Calculated properties

[r²SCAN-L] tetragonal Fe1 Mn3 Pt4 in I4/mmm (remark: not the ground state): theoretical band gap = 0.00 eV
[DFT (LDA)] rhombohedral Cr7 Ti6 in R-3m: theoretical band gap = 0.00 eV
[HSE03] tetragonal Co1 Hg4 Y5 in P4/mmm: theoretical band gap = 0.00 eV
[GW (G0W0 from r²SCAN)] tetragonal Cd1 Ge1 Rb2 Se4 in I-4, ordered I-4 structure with 33% unlike-atom pairs: theoretical band gap = 1.95 eV
[DD-RSH-CAM] anatase TiO2, applied [001]–[110] shear of +0.75%: theoretical band gap = 4.60 eV [experiment: unstrained TiO2 (anatase, I41/amd): band gap = 3.2 eV]
[CAM-B3LYP] orthorhombic Cu2 Hf1 S4 Zn1 in Pmn21: theoretical band gap = 5.46 eV
[DD-RSH-CAM] triclinic C10H7F2NO3S in P-1: theoretical band gap = 6.13 eV
[DFT-HSE06] Hg3SnS4 in Pm-3m: theoretical band gap = 0.00 eV
[DFT-HSE06] orthorhombic C2 Ti1 Zr2 in Immm, under biaxial strain of +3% in the (001) plane: theoretical band gap = 0.00 eV
[DD-RSH-CAM] tetragonal Cd2 S1 Te1 in I-42d: theoretical band gap = 1.68 eV
[PBEsol+SOC] trigonal Ca1 O6 Rh2 in P-31m: theoretical band gap = 0.00 eV
[DFT-HSE06] elpasolite Cs2NaYbCl6 (remark: doubtful: two programs disagree under PBEsol; 4f levels left out): theoretical band gap = 6.79 eV [experiment: Cs2NaYbCl6 (Fm-3m): optical gap = 4.12 eV (nanostructure, UV-vis absorption)]
[DD-PBE0] monoclinic C4H2N10O7 in Pc, at a pressure of 6 GPa: theoretical band gap = 3.97 eV
[rVV10] monoclinic C2H4O2SSe in Pc: theoretical band gap = 2.74 eV
[LDA (VWN)] monoclinic Ge5 Ni1 Ru4 in C2/m: theoretical band gap = 0.00 eV
[PBE0] YAuO2 in P63/mmc: theoretical band gap = 4.39 eV
[LDA (VWN)] cubic perovskite AlBiO3 in Pm-3m: theoretical band gap = 1.51 eV
[GW (G0W0 from r²SCAN)] trigonal C1 Si1 in P3m1, under biaxial strain of -2% in the (11-20) plane: theoretical band gap = 2.55 eV [experiment: unstrained C1 Si1 (4H, P63mc): band gap = 3.26 eV (300 K)]
[HSE06@PBE] rock-salt CsH in Fm-3m: theoretical band gap = 3.16 eV [experiment: band gap = 4.4 eV (at zero pressure)]
[DFT-PBEsol] monoclinic Nb1 Pd6 Ta1 in P21/m, at a pressure of 4 GPa: theoretical band gap = 0.00 eV
[ωB97X] monoclinic Ba2 Ge1 S8 Sn1 Sr2 in Pm: theoretical band gap = 8.22 eV
[DFT-HSE06] rhombohedral Ga1 In1 Sb7 Sc5 in R3m: theoretical band gap = 0.80 eV
[DFT-r2SCAN] MgIrAgIn in P-42m: theoretical band gap = 0.00 eV
[DFT-HSE06] trigonal Cd3 S1 Se2 in P3m1: theoretical band gap = 1.61 eV